First-principles data

formula, space group, system, method, remark, result, experimental value
ZrMoP2, Imm2, +1% uniaxial strain along [001], DFT (r2SCAN), -, calculated band gap 0.0 eV, -
NiPt, "Pm-3m, #221", P = 1.5 GPa, PW91, -, density of states within about 0.2 eV of the Fermi level 1.592 states/eV per atom; mean Fermi velocity 3.327 10⁵ m/s, -
InAl2As3, "P3m1, #156", -, GFN1-xTB (tight binding), -, volume 23 Å³/atom, -
rammelsbergite (NiAs2), Pnnm, +3.6% uniaxial strain along [010], PET-OMat-S (machine-learned potential), -, volume 17 Å³/atom, unstrained NiAs2 (Pnnm): volume = 16.29 Å³/atom (diffraction)
Sm2O3, P-3m1, on the lattice of Nd2O3, DFT-PBEsol, -, density of states within about 0.2 eV of the Fermi level 2.605 states/eV per atom; spin polarisation near the Fermi level 100 %; largest spin moment on one atom 5.024 μB, -
FeWSn2, P21, +0.8% biaxial strain in the (010) plane, DFT-PBEsol, -, magnetic moment 0.5 μB/atom, -
YScAl2O6, I-42m, -, SevenNet-l3i5 (machine-learned potential), -, volume 10 Å³/atom, -
indium monosulfide, -, free-standing 2D crystal, hybrid DFT (HSE06), -, ionization potential 6.2 eV, -
Ti3W3C5, "Cm, #8", under biaxial strain of +1.6% in the (001) plane, DFT-PBEsol, -, longest distance from C to its first shell of neighbours 2.213 Å; strain normal to the (001) plane -0.986 %, -
ZrNbN2, P-6m2, +3% biaxial strain in the (0001) plane, DFT (r2SCAN), -, "density of states within about 0.2 eV of the Fermi level 0.479 states/eV per atom; mean Fermi velocity 4.024 10⁵ m/s; energy relative to the unstrained cell 38.25 meV/atom; mean in-plane stress, positive in tension 16.83 GPa", -
Ni2ZnC, Fm-3m, -, PET-OMat-S (machine-learned potential), -, lowest optical phonon at the zone centre (negative if imaginary) -282.2 cm⁻¹, -
RbN2, "I4/mmm, #139", under biaxial strain of -1.5% in the (100) plane, DFT (r2SCAN), without LO-TO splitting, highest zone-center phonon 2013 cm-1, -
Ag2In, "P63/mmc, #194", -, PET-OMat-S (machine-learned potential), -, volume 20 Å³/atom, -
WReS2Se2, "P3m1, #156", -, PBE+D3(BJ), -, volume 18 Å³/atom, -
W3MoSe8, "Pmm2, #25", under biaxial strain of +3% in the (010) plane, PBE+D3(BJ), -, longest distance from Mo to its first shell of neighbours 2.556 Å; strain normal to the (010) plane -1.119 %, -
Li3CuV2O6, "C2/m, #12", -, DFT (r2SCAN), -, magnetic moment 0.2 μB/atom, -
gallium(II) selenide, -, "free-standing 2D crystal, in the GaTe lattice", DFT-PBE, -, electron effective mass 0.20 m_e, -
Bi2FeAlO6, "P4/mmm, #123", P = 12 GPa, PET-OMat-S (machine-learned potential), -, volume 11 Å³/atom, -
wurtzite GaAs, P63mc, -, GFN1-xTB (tight binding), -, elastic constant C44 20.33 GPa; Poisson's ratio (Hill average) 0.279; Vickers hardness (empirical estimate) 4.146 GPa; longitudinal speed of sound in a polycrystal 4.240 km/s; transverse speed of sound in a polycrystal 2.346 km/s; elastic Debye temperature 269.5 K, "GaAs (F-43m): Poisson's ratio = 0.24, Knoop hardness = 7.35 GPa (Knoop microindentation), longitudinal speed of sound = 5150 m/s, transverse speed of sound = 3.35 km/s (300 K), Debye temperature = 360 K (300 K)"
TaNb, "Cmmm, #65", in the TaMo lattice, PET-OMat-S (machine-learned potential), -, lowest optical phonon at the zone centre (negative if imaginary) 127.3 cm⁻¹, -
Hf5Zr5Pt6, "Amm2, #38", "+1.5% biaxial strain parallel to (001), zero out-of-plane strain", DFT (r2SCAN), -, "density of states within about 0.4 eV of the Fermi level 0.851 states/eV per atom; energy relative to the unstrained cell 9.815 meV/atom; mean in-plane stress, positive in tension 5.211 GPa", -
Ge3As4, "P-43m, #215", -, PET-OMat-S (machine-learned potential), -, longitudinal speed of sound in a polycrystal 3.946 km/s; transverse speed of sound in a polycrystal 2.354 km/s; elastic Debye temperature 268.2 K, -
4H-ZnS, P63mc, started as P63mc (form 1), Stillinger-Weber (force field), -, elastic constant C44 20.51 GPa; energy relative to the wurtzite structure 0.00 meV/atom, -
delta-AuSn, -, uniaxial strain ∥ [11-20]: +2%, DFT (r2SCAN), -, "density of states within about 0.2 eV of the Fermi level 0.316 states/eV per atom; mean Fermi velocity 11.75 10⁵ m/s; uniaxial stress, positive in tension 0.680 GPa", -
Pt2GeSi, "Pmc21, #26", -, DFT (r2SCAN), -, formation energy -0.6 eV/atom, -
antimony oxybromide, -, free-standing 2D crystal, rev-vdW-DF2, -, electron affinity 5.2 eV, -
Lu3NbO7, "Cmmm, #65", -, DFT-PBE, doubtful, hole mass (harmonic mean over directions) 1.531 m_e, -
PtCu5Al2, R-3m, -, PET-OMAD-S (machine-learned potential), -, lowest optical phonon at the zone centre (negative if imaginary) 59.73 cm⁻¹, -
Mg2CdAsP, "Pmm2, #25", -, DFT-PBEsol, -, lattice constant a 3.822 Å; lattice constant b 3.856 Å; lattice constant c 20.71 Å; density 4.356 g/cm³; mean distance to the nearest neighbour 2.640 Å; shortest distance from As to its first shell of neighbours 2.693 Å, -
Ga2AlAs3, "Imm2, #44", under biaxial strain of -2% in the (001) plane, PBE0@PBE, -, calculated smallest direct gap 2.442 eV, -
Ga4Al4P3As5, Pm, -0.8% uniaxial strain along [010], DFT-PBEsol, -, calculated band gap 1.0 eV, -
lanthanum(III) oxide, "Pbcn, #60", -, DFT (LDA), doubtful: it includes the strain energy of another functional's geometry, energy relative to the Ia-3 structure 52.92 meV/atom, -